## YNiSiH in P4/nmm
r2SCAN meta-GGA results
cell volume per atom: 13.7 Å³/atom

## OsWSi<sub>3</sub> in I4mm, no. 107
r2SCAN meta-GGA results
cell volume per atom: 13.3 Å³/atom

## cubic Laves phase Ru<sub>2</sub>La
DFT (PBEsol) results
cell volume per atom: 18.3 Å³/atom
experiment: volume 19.49 Å³/atom (diffraction)

## InTlO<sub>2</sub>Br<sub>2</sub> in P2/c, no. 13
r²SCAN+rVV10 results
cell volume per atom: 22.0 Å³/atom

## BaSrFe2O6 in P4/mmm
r²SCAN+U results
cell volume per atom: 11.9 Å³/atom

## PdSr<sub>2</sub>As<sub>2</sub> in Immm, no. 71
r2SCAN meta-GGA results
cell volume per atom: 25.0 Å³/atom

## BaCdZnO3 in C2/m
r2SCAN meta-GGA results
cell volume per atom: 14.7 Å³/atom

## YB6 in Pm-3m
DFT (PBE) results
cell volume per atom: 9.8 Å³/atom

## CdPdCa in Pnma, no. 62
r2SCAN meta-GGA results
cell volume per atom: 22.3 Å³/atom

## Sr<sub>2</sub>ClF<sub>3</sub> in P-3m1, no. 164
r2SCAN meta-GGA results
cell volume per atom: 17.5 Å³/atom

## Li2PtGe2Si in Cmcm
r2SCAN meta-GGA results
cell volume per atom: 15.7 Å³/atom

## BaRb<sub>3</sub>H<sub>5</sub> in P-3m1, no. 164
r2SCAN meta-GGA results
cell volume per atom: 24.3 Å³/atom

## GaPt<sub>2</sub>B in Amm2, no. 38
DFT (PBE) results
cell volume per atom: 13.4 Å³/atom

## CsAs<sub>4</sub>O<sub>6</sub>F in P6/mmm, no. 191
HSE06+D3 results
cell volume per atom: 18.4 Å³/atom

## Hf2Br6Cl in P-1
vdW-DF-cx results
cell volume per atom: 30.3 Å³/atom

## Al<sub>5</sub>NiTi in P4/mmm, no. 123
r2SCAN meta-GGA results
cell volume per atom: 15.2 Å³/atom